Calculated properties

La2Mn2O5 [Pbam, #55], sheared by +1.5% between the [001] and [010] axes by HSE => maximum local spin moment 3.988 Bohr magnetons
FeNiTi2O6 [R3, #146] by r²SCAN => maximum local spin moment 3.704 Bohr magnetons
Li2YbErF8 [I-4, #82] by HSE (remark: 4f moments left out) => maximum local spin moment 2.957 Bohr magnetons
α-O [C2/m], -1.5% biaxial strain in the (100) plane by rVV10 => maximum local spin moment 0.645 Bohr magnetons, strain energy 0.185 meV/atom, average in-plane stress (tensile positive) -0.109 GPa
cubic CaVO3 [Pm-3m, #221], constrained to the SrVO3 lattice by GGA-PBEsol (remark: doubtful) => maximum local spin moment 0.278 Bohr magnetons
TaV2MoO6 [R3], +0.8% biaxial strain in the (0001) plane by r²SCAN => maximum local spin moment 1.847 Bohr magnetons, average in-plane stress (tensile positive) 1.358 GPa
EuAgTeF [P4/nmm, #129] by r²SCAN => maximum local spin moment 6.573 Bohr magnetons
BaLa2MnS5 [I4/mcm, #140], magnetic ordering: ferromagnetic by PBE0 => maximum local spin moment 4.335 Bohr magnetons; vs measured: BaLa2MnS5 (I4/mcm): ordered moment 4.21 μB (for Mn, 7 K, powder neutron diffraction)
RbIn2TiCl6 [R3, #146], (0001) plane strained biaxially by -0.75% by HSE (remark: doubtful: the run may have ended in a false, metastable or unconverged electronic or spin state) => maximum local spin moment 0.941 Bohr magnetons
LiFeI4 [P2/m, #10], ↑↓↑↓ spin stacking of (100) planes by MS1 (remark: doubtful: a label or description may not fit the structure that was computed) => maximum local spin moment 3.783 Bohr magnetons
rhodochrosite (MnCO3) [R-3c, #167] by LDA => maximum local spin moment 4.504 Bohr magnetons; vs measured: ordered moment 5 μB (calcite, for Mn)
Cs2UCl6 [P-3m1, #164] by PBEsol+U => maximum local spin moment 2.057 Bohr magnetons
Rb2MoOCl5 [I4mm, #107], (110) plane strained biaxially by +1% by mBJ => maximum local spin moment 0.943 Bohr magnetons
Mo2VSe2Te4 [P3m1], +1% biaxial strain in the (0001) plane by r2SCAN+rVV10 => maximum local spin moment 1.297 Bohr magnetons, strain energy 2.146 meV/atom, average in-plane stress (tensile positive) 1.395 GPa
EuCuSF [P4/nmm, #129], uniaxially strained by +2% along [001] by TASK => maximum local spin moment 6.582 Bohr magnetons
Ba4TiSn2RuO12 [R-3m, #166] by HSE => maximum local spin moment 1.553 Bohr magnetons
HfVSn3S10 [P3m1, #156] by PBE0-1/3 => maximum local spin moment 1.201 Bohr magnetons
C10H2CuF12O4 [P-1, #2], under 1 GPa by optB86b-vdW => maximum local spin moment 0.564 Bohr magnetons
ErOCl [P4/nmm] by r²SCAN (remark: doubtful: the cell isn't fully relaxed) => maximum local spin moment 2.877 Bohr magnetons
CuZnS2O8 [C2/m, #12] by HSE => maximum local spin moment 0.820 Bohr magnetons
Mo2Re2S3Te5 [P3m1, #156], under 1.5 GPa by HSE03 => maximum local spin moment 0.777 Bohr magnetons
C6H8Cl6Cu2N4 [P-1, #2], (001) plane strained biaxially by -1.6% by rVV10 (remark: not the ground state) => maximum local spin moment 0.519 Bohr magnetons, strain energy 1.013 meV/atom, average in-plane stress (tensile positive) -0.681 GPa
Ba3SrMn2O6 [C2, #5] by HSE => maximum local spin moment 3.651 Bohr magnetons
Sr4Hf3RuO12 [P4/mmm, #123] by HSE => maximum local spin moment 1.648 Bohr magnetons